Zn/Ge co-substituted wurtzite AlN with cation-site fractions of 25% Zn and 25% Ge, stress-free, one quasi-random Al24Zn12Ge12N48 cell | r2SCAN+rVV10 (remark: not checked against measurements) | lattice constant a: 3.143 Å | lattice constant c: 5.094 Å
ferroelectric orthorhombic (Pca2_1) ZrO$_2$ with 3.12% uncompensated oxygen vacancies (per O site), (001) film at +2% biaxial strain, Zr32O62 cell | LDA (remark: not checked against measurements) | lattice constant a: 5.316 Å | lattice constant b: 5.118 Å | lattice constant c: 4.935 Å
rutile TiO2, (111) film clamped to the lattice of RuO2, space group Cm, the ideal rutile cell's axes a ≤ b | LDA (remark: not checked against measurements; its symmetry isn't settled) | lattice constant a: 4.496 Å | lattice constant b: 4.496 Å | lattice constant c: 2.953 Å | volume per formula unit: 29.84 Å³ | largest deviation of a cell angle from 90°: 1.7 degrees
Heusler Ni$_2$HfAl (space group Fm$\bar{3}$m, cubic) | RPBE | lattice constant a: 6.1457 Å [lab value: a = 6.08 Å]
wurtzite ZnO doped with Al (8.33% of cation sites), charge-compensated by cation vacancies (4.17% of cation sites), stress-free, one quasi-random Zn42Al4O48 cell | PBEsol (remark: not checked against measurements) | lattice constant a: 3.219 Å | lattice constant c: 5.171 Å
zinc blende AlN with Mg on 16.7% of the cation sites and Zr on 16.7% of the cation sites, stress-free, one quasi-random Al32Mg8Zr8N48 cell | r2SCAN (remark: not checked against measurements) | lattice constant a: 4.528 Å
magnesium-doped HfO$_2$ in the polar Pca2_1 phase, Mg on 3.12% of cation sites with compensating V_O on 1.56% of O sites, (001) film at 0% biaxial strain, one quasi-random Hf31MgO63 cell | PBEsol (remark: not checked against measurements) | lattice constant a: 5.221 Å | lattice constant b: 5.015 Å | lattice constant c: 5.053 Å
polar orthorhombic (Pca21) ZrO$_2$ with Ba on 6.25% of the cation sites and W on 6.25% of the cation sites, stress-free, one quasi-random Zr28Ba2W2O64 cell | HSE06 (remark: not checked against measurements; the polar phase is strongly distorted) | lattice constant a: 5.352 Å | lattice constant b: 5.115 Å | lattice constant c: 5.144 Å
w-Al$_{0.75}$Sc$_{0.25}$N:B with B at 2.08% of cation sites, stress-free, one quasi-random Al35Sc12BN48 cell | r2SCAN+rVV10 (remark: not checked against measurements) | lattice constant a: 3.212 Å | lattice constant c: 4.973 Å
boron-doped bulk AlN in the graphite-like hexagonal phase (sheets held planar, 8.33% total doping on a cation basis, alternating doped and undoped sheets), stress-free, Al44B4N48 cell | PBEsol (remark: not checked against measurements) | lattice constant a: 3.240 Å | lattice constant c: 4.215 Å
perovskite CaTiO$_3$:La,Al (2 La_Ca + 2 Al_Ti per 8 f.u.), one quasi-random cell, stress-free, space group P1, pseudocubic axes a ≤ b ≤ c | LDA (remark: not checked against measurements) | lattice constant a: 3.766 Å | lattice constant b: 3.766 Å | lattice constant c: 3.777 Å | volume per formula unit: 53.58 Å³
SrGaGe (space group P6$_3$/mmc, hexagonal) | r2SCAN | lattice constant a: 4.250 Å | lattice constant c: 19.111 Å
Li$_2$AuSn (space group F$\bar{4}$3m, cubic) | r2SCAN | lattice constant a: 6.478 Å [lab value: a = 6.438 Å (diffraction)]
iron (Fe) (space group Im$\bar{3}$m, cubic) | RPBE | lattice constant a: 2.861 Å [lab value: a = 2.87 Å (α)]
ZrVP (space group Pnma, orthorhombic), axes b < a < c | r2SCAN | lattice constant a: 6.610 Å | lattice constant b: 3.511 Å | lattice constant c: 7.899 Å [lab value: a = 6.602, b = 3.538, c = 7.908 Å (diffraction, on the paper's own axes)]
w-AlN:Lu with Lu at 50% of cation sites, stress-free, one quasi-random Al24Lu24N48 cell | LDA (remark: not checked against measurements) | lattice constant a: 3.420 Å | lattice constant c: 4.998 Å
halite-type ZnO with strontium replacing 8.33% of the host cations, stress-free, one quasi-random Zn44Sr4O48 cell | r2SCAN+rVV10 (remark: not checked against measurements) | lattice constant a: 4.351 Å
layered hexagonal phase of AlN with an erbium cation fraction of 8.33%, constrained to stay flat, stress-free, one quasi-random Al44Er4N48 cell | r2SCAN+rVV10 (remark: not checked against measurements) | lattice constant a: 3.346 Å | lattice constant c: 4.234 Å
Ca/Zr co-substituted wurtzite AlN with cation-site fractions of 25% Ca and 25% Zr, stress-free, one quasi-random Al24Ca12Zr12N48 cell | LDA (remark: not checked against measurements) | lattice constant a: 3.413 Å | lattice constant c: 5.028 Å
La2H5 (space group I41/amd) | r2SCAN | lattice constant a: 5.591 Å | lattice constant c: 11.337 Å
Be/Zr co-substituted wurtzite AlN with cation-site fractions of 12.5% Be and 12.5% Zr, stress-free, one quasi-random Al36Be6Zr6N48 cell | PBEsol (remark: not checked against measurements) | lattice constant a: 3.164 Å | lattice constant c: 4.912 Å
Zn/W co-substituted wurtzite GaN with cation-site fractions of 6.25% Zn and 2.08% W, stress-free, one quasi-random Ga44Zn3WN48 cell | r2SCAN (remark: not checked against measurements) | lattice constant a: 3.196 Å | lattice constant c: 5.196 Å
anatase-phase TiO$_2$ with 2 Ti replaced by La and 2 O replaced by Cl in a cell of 8 formula units, lowest arrangement found, stress-free, space group P-1, the ideal anatase cell's axes a ≤ b | LDA (remark: not checked against measurements; the anatase cell is probably only metastable; the anatase cell is partly reconstructed) | lattice constant a: 3.864 Å | lattice constant b: 3.864 Å | lattice constant c: 11.072 Å | volume per formula unit: 40.28 Å³ | largest deviation of a cell angle from 90°: 11.1 degrees
fluorite-type PtGa$_2$ | RPBE | lattice constant a: 6.060 Å [lab value: a = 5.91 Å (C1 (fluorite or antifluorite type))]